{"formula": "LuCuZnAs2", "sg": "P3m1, No. 156", "xc": "r2SCAN", "volume per atom [Å³/atom]": 18.8}
{"formula": "Ta2ReRu", "sg": "Fm-3m", "xc": "PBE", "formation energy from the elements [eV per atom]": -0.37}
{"formula": "MnZrV2O8", "sg": "C2/m, No. 12", "xc": "r2SCAN+U", "volume per atom [Å³/atom]": 13.5}
{"formula": "CdSc2Te4", "sg": "Fd-3m, No. 227", "xc": "r2SCAN+rVV10", "formation energy from the elements [eV per atom]": -1.17}
{"formula": "ZnPH", "sg": "Cc, No. 9", "xc": "r2SCAN", "crystallographic density D_x [g cm⁻³]": 3.25, "E_hull (compound itself excluded from the hull) [meV/atom]": 60}
{"formula": "Y2IrSi3", "sg": "P6/mmm, No. 191", "xc": "r2SCAN", "volume per atom [Å³/atom]": 19.3}
{"formula": "KZn2Sb2", "sg": "I4/mmm", "xc": "PBEsol", "logarithmically averaged phonon energy ħω_log [meV]": 5.0, "λ_L (clean limit) [nm]": 55, "clean-limit coherence length [nm]": 5277, "λ⟨ω²⟩ [meV²]": 34}
{"formula": "RaZrS3", "sg": "Pm-3m, No. 221", "xc": "G₀W₀@r2SCAN", "minimum over k of E_c(k) − E_v(k) in r2SCAN-based G0W0 [eV]": 1.93, "difference between the direct and fundamental band gaps (G0W0 from r2SCAN) [eV]": 0.36}
{"formula": "indium manganite", "sg": "R3, No. 146", "xc": "r2SCAN+U", "magnetization M [Bohr magnetons per atom]": 0.80}
{"formula": "FeZrCl6", "sg": "P-31c", "xc": "r2SCAN+U+rVV10", "volume per atom [Å³/atom]": 25.0, "experimental value": "volume = 25.20 Å³/atom (diffraction)"}
{"formula": "TiCuGe", "sg": "P6_3mc, No. 186", "xc": "r2SCAN", "compression modulus [GPa]": 141}
{"formula": "Th3O2Te3Cl2", "sg": "P21/m", "xc": "r2SCAN+rVV10", "volume per atom [Å³/atom]": 24.2}
{"formula": "Mn2Pt3In2", "sg": "Cmm2, No. 35", "xc": "r2SCAN", "formation energy from the elements [eV per atom]": -0.53}
{"formula": "Lu3Pt5Si", "sg": "P-62m", "xc": "PBE", "theoretical E_g [eV]": 0.00}
{"formula": "Li2GeTeO6", "sg": "R3", "xc": "HSE06", "theoretical min. direct gap [eV]": 5.47, "experimental value": "band gap = 4.65 eV (powder, diffuse reflectance)"}
{"formula": "BaCa(CO3)2", "sg": "R3", "xc": "HSE06", "formation energy from the elements [eV per atom]": -2.35}